r2SCAN meta-GGA gives the (11-20) surface plane of trigonal Sc3Cu2Ga in P-3m1 (slab: large) a Cl adsorption energy (r2SCAN) of -2.97 eV, an OH adsorption energy using the regularized-restored SCAN (r²SCAN) functional of -2.68 eV and an E_ads(Cl) − E_ads(OH) (r²SCAN) of -0.293 eV. HSEsol gives orthorhombic In2Te2S in Imm2 a theoretical minimum direct band gap of 1.82 eV, a theoretical E_gap with SO coupling of 1.63 eV, a mass per unit volume of 5.30 g/cm³ and a signed distance to the hull of all other phases (positive above) of 39 meV/atom. HSE06 hybrid DFT predicts that TiMoN2 in P-6m2 (no spin) has a mass per unit volume of 7.49 g/cm³. HSE06 hybrid DFT predicts that monoclinic TlSbCl4 in P2_1/c has a theoretical minimum direct band gap of 4.25 eV. r2SCAN meta-GGA gives triclinic VTe7S8O32 in P1 an average volume per atom of 14.9 Å3/atom. Measurements on NaTa3O8 (Ibam) find a volume of 11.05 Å³/atom (diffraction). r2SCAN meta-GGA gives monoclinic NaTa3O8 in P2_1/m an average volume per atom of 15.5 Å3/atom. r2SCAN meta-GGA gives the (010) surface plane of orthorhombic Fe2Co in Cmcm a surface energy of 2.67 J m-2. r2SCAN+U predicts that triclinic Ba7La16Cu4MgPt4O40 in P1 has a G of 49 GPa and a modulus of elasticity of 128 GPa.